## ordered PbSe0.8Te0.2 (P-6m2, No. 187)
PBEsol results
computed smallest valence-to-conduction band gap at the same k-point: 0.706 eV

## K3In2Br5 (I4/mmm, No. 139), (100) biaxial strain, ε = -1.2%
HSE06 results
computed smallest valence-to-conduction band gap at the same k-point: 2.321 eV

## C12H6Se6 (C2/c, No. 15), under an applied pressure of 4 GPa
HSE06+D3(BJ) results
remark: doubtful: the cell isn't fully relaxed
computed smallest valence-to-conduction band gap at the same k-point: 1.449 eV

## InGa7Te2Se6 (P3m1), +0.8% biaxial strain in the (0001) plane
HSE06+D3 results
computed smallest valence-to-conduction band gap at the same k-point: 0.837 eV
strain energy per atom: 0.953 meV/atom
direction-averaged in-plane stress σip (positive for tension): 0.736 GPa

## C6H18Cl2N2Pd (C2/m, No. 12)
HSE06 results
computed smallest valence-to-conduction band gap at the same k-point: 3.976 eV

## C8H8N2O2 (C2/c, No. 15), under an applied pressure of 3 GPa
revPBE0 results
computed smallest valence-to-conduction band gap at the same k-point: 4.307 eV

## YCuS2 (C2/m, No. 12)
SCAN results
computed smallest valence-to-conduction band gap at the same k-point: 1.840 eV

## C22H24S4 (P-1)
HSE06+D3(BJ) results
remark: doubtful: the cell isn't fully relaxed
computed smallest valence-to-conduction band gap at the same k-point: 2.659 eV
orientationally averaged effective hole mass (harmonic average): 2.012 m_0

## 1T-tin diselenide (P-3m1, No. 164)
rVV10 results
remark: doubtful: the gap is so narrow that the bands may be crossed or inverted
computed smallest valence-to-conduction band gap at the same k-point: 0.318 eV
measured: smallest direct gap = 1.62 eV (CdI2 type, single crystal, 300 K, forbidden direct transitions, optical absorption edge)

## ordered Ga0.5Al0.5N (Cm, No. 8), (100) in-plane biaxial strain of +1.5%, no out-of-plane cell relaxation
LDA results
computed smallest valence-to-conduction band gap at the same k-point: 2.818 eV

## paratellurite (tellurium dioxide), (001) biaxial strain, ε = +2%
HSE06 results
computed smallest valence-to-conduction band gap at the same k-point: 4.113 eV
orientationally averaged effective hole mass (harmonic average): 3.733 m_0
median of the energy distribution of optical transitions: 7.814 eV
strain energy per atom: 1.963 meV/atom
direction-averaged in-plane stress σip (positive for tension): 1.408 GPa
measured: unstrained TeO2 (alpha-TeO2 (paratellurite), P41212): smallest direct gap = 3.79 eV (powder, diffuse reflectance spectroscopy)

## Ga6AlPSb6 (Imm2, No. 44), (001) biaxial strain, ε = -2%
B3LYP+SOC results
computed smallest valence-to-conduction band gap at the same k-point: 1.040 eV

## monoclinic zirconia (P2_1/c, No. 14), under +3% shear between [010] and [100]
GW (G₀W₀@r²SCAN) results
computed smallest valence-to-conduction band gap at the same k-point: 5.358 eV
measured: unstrained ZrO2 (monoclinic, P21/c): smallest direct gap = 5.3 eV (electron energy loss spectroscopy)

## C8H6N2O2S4 (P-1, No. 2)
HSE06+D3 results
computed smallest valence-to-conduction band gap at the same k-point: 2.049 eV

## CsZnInCl6 (P312, No. 149)
HSE06 results
computed smallest valence-to-conduction band gap at the same k-point: 5.272 eV
orientationally averaged effective hole mass (harmonic average): 2.468 m_0

## CuAgAs2O4 (P1, No. 1)
HSE06 results
computed smallest valence-to-conduction band gap at the same k-point: 3.494 eV

## Cu2GaAlS4 (I-4, No. 82)
HSE06 results
computed smallest valence-to-conduction band gap at the same k-point: 2.632 eV
orientationally averaged effective hole mass (harmonic average): 0.648 m_0

## Cd7S5SeTe (R3m, No. 160)
HSE06 results
computed smallest valence-to-conduction band gap at the same k-point: 0.728 eV

## SiBi4Se7 (P-3m1, No. 164)
r²SCAN+rVV10 results
computed smallest valence-to-conduction band gap at the same k-point: 0.581 eV

## C8H8ClNO6 (P-1)
LDA results
computed smallest valence-to-conduction band gap at the same k-point: 2.620 eV

## Bi4SSeTe4 (Cm, No. 8)
r²SCAN+D3(BJ) results
computed smallest valence-to-conduction band gap at the same k-point: 0.945 eV

## YLuAl2O6 (P4/mmm, No. 123)
HSE06 results
computed smallest valence-to-conduction band gap at the same k-point: 4.784 eV

## C5RuSe5 (C2/c, No. 15)
evGW0@r²SCAN results
computed smallest valence-to-conduction band gap at the same k-point: 2.481 eV

## Sc2Si4O11 (P-1, No. 2), [100] axis strained uniaxially by +0.8%
TASK results
computed smallest valence-to-conduction band gap at the same k-point: 5.660 eV

## Nb2Ru3Sn2 (R3m)
HSE06 results
computed smallest valence-to-conduction band gap at the same k-point: 1.445 eV

## LiIn5S4Se4 (P-42m, No. 111), [110] axis strained uniaxially by -1%
PBEsol results
computed smallest valence-to-conduction band gap at the same k-point: 1.037 eV

## TiO2 (titanium dioxide) (P6_3/mmc, No. 194)
WC results
computed smallest valence-to-conduction band gap at the same k-point: 3.321 eV
measured: TiO2 (anatase, I41/amd): smallest direct gap = 3.5 eV

## CsRbPtH4 (I-4m2, No. 119), uniaxial strain ∥ [100]: +2%, transverse dimensions constant
optB88-vdW results
computed smallest valence-to-conduction band gap at the same k-point: 2.482 eV

## PdPtOCl2 (C2/c, No. 15)
HSE06 results
computed smallest valence-to-conduction band gap at the same k-point: 2.384 eV

## Ag3AsS4 (Pmn21)
PBEsol+D3 results
computed smallest valence-to-conduction band gap at the same k-point: 0.420 eV

## C8O4Se2 (Pnnm, No. 58)
r²SCAN+D3(BJ) results
computed smallest valence-to-conduction band gap at the same k-point: 1.445 eV

## Al2Ga3N3As2 (C2, No. 5), (001) biaxial strain, ε = +1.5%
HSE12 results
computed smallest valence-to-conduction band gap at the same k-point: 2.280 eV